* Ti3C2Si (P63/mmc), at 6 GPa: r²SCAN volume 11.7 Å3/atom [lab value: Ti3C2Si (P63/mmc) at ambient pressure: volume = 12.06 Å³/atom (diffraction)]
* triclinic Sr$_{4}$As$_{2}$ClBr (P-1, triclinic), P-1 order: PBEsol (remark: doubtful: it relaxed to a cell whose proportions differ from the given one's by over 8%) E$_{form}$ -1.67 eV/atom
* tetragonal Zr$_{5}$MoSi$_{4}$ (P4/m, tetragonal): PET-OMAD-S (machine-learned potential) arithmetic mean of the Voigt and Reuss shear moduli 85.15 GPa, polycrystalline Young's modulus (Hill) 212.0 GPa, C$_{11}$ 254.1 GPa, C$_{12}$ 87.96 GPa, C$_{13}$ 92.45 GPa, C$_{33}$ 199.9 GPa
* tetragonal Sr$_{5}$Ag (P4/mmm, tetragonal): PBEsol B$_{0}$ 16 GPa
* orthorhombic Hg$_{3}$BeS$_{4}$ (Amm2, orthorhombic): SOGGA11 lowest optical phonon frequency at Γ (imaginary shown as negative) 19.23 cm^-1
* orthorhombic Ir$_{6}$Al$_{5}$Si (Cmmm, orthorhombic): HSE06 mean density of states in a window of roughly ±0.4 eV centred on E$_{F}$ 0.409 states/eV per atom
* tetragonal PtInSi (P4/nmm, tetragonal), +1.5% uniaxial strain along [110]: LDA (VWN) mean density of states in a window of roughly ±0.2 eV centred on E$_{F}$ 0.346 states/eV per atom
* orthorhombic Pt$_{6}$GeSi$_{2}$ (Cmmm, orthorhombic): SCAN (remark: doubtful: it includes the strain energy of another functional's geometry) E$_{form}$ -0.77 eV/atom
* orthorhombic SnO$_{2}$ (Ama2, orthorhombic): HSE06 computed smallest direct gap 3.970 eV, optical transition energy (median) 9.902 eV [lab value: SnO2 (rutile, P42/mnm): band gap = 3.5 eV]
* Ag2HgSiSTe3 (Cm): PBEsol volume 28.1 Å3/atom
* trigonal Sn$_{3}$SeTe$_{2}$ (P-3m1, trigonal): PBEsol volume 29.4 Å3/atom
* trigonal VWS2Se2 (No. 164): HLE17 mean density of states in a window of roughly ±0.4 eV centred on E$_{F}$ 0.156 states/eV per atom, degree of spin polarisation around E$_{F}$ 60.51 %, maximum spin magnetic moment on a single atom 1.525 μB
* tetragonal InAlAsSb (P4/mmm, tetragonal): HSE12 computed band-gap energy 0.00 eV
* GdCoPbSi2 (Aem2), at 7.5 GPa: r²SCAN magnetization M 1.39 μB/atom
* HfZrV2Se8 (P2/m), at 1 GPa: r2SCAN+D3(BJ) magnetization M 0.19 μB/atom
* cubic NbNi$_{2}$ (Fd-3m, cubic): WC mean density of states in a window of roughly ±0.2 eV centred on E$_{F}$ 1.700 states/eV per atom
* tetragonal double perovskite Cs$_{2}$AgAuCl$_{6}$, +0.8% uniaxial strain along [001]: PBEsol computed band-gap energy 0.53 eV
* tetragonal V$_{3}$In (P4/mmm, tetragonal): PBEsol (remark: without LO-TO splitting) ω$_{max}$(Γ) 300 cm^-1
* tetragonal Zr$_{8}$Rh (I4/mmm, tetragonal): r2SCAN+D3(BJ) volume 21.2 Å3/atom
* tetragonal HfZrN$_{2}$O (I4mm, tetragonal): HSE06 E$_{form}$ -2.37 eV/atom
* monoclinic Ti$_{2}$ZnBr$_{4}$ (C2/m, monoclinic): r2SCAN+rVV10 volume 27.1 Å3/atom
* orthorhombic Ti$_{2}$AlSi$_{2}$ (Immm, orthorhombic): r2SCAN+SOC mean density of states in a window of roughly ±0.2 eV centred on E$_{F}$ 0.479 states/eV per atom
* rhombohedral NiPbH$_{6}$ (R-3m, rhombohedral), -1.2% biaxial strain in the (10-10) plane: TPSSh computed band-gap energy 3.07 eV
* hexagonal OsO$_{3}$ (P6/mmm, hexagonal): HISS volume 9.9 Å3/atom